DFT results

Within PBE+U, RbMn2F6 (space group Imma) is found to have a formation energy from the elements of -2.95 eV per atom.
Within DFT-LDA, BaS (space group P63/mmc) (initially wurtzite) is found to have a V/N of 37.3 Å³/atom. When BaS (Fm-3m) is measured, the volume is 32.58 Å³/atom (diffraction).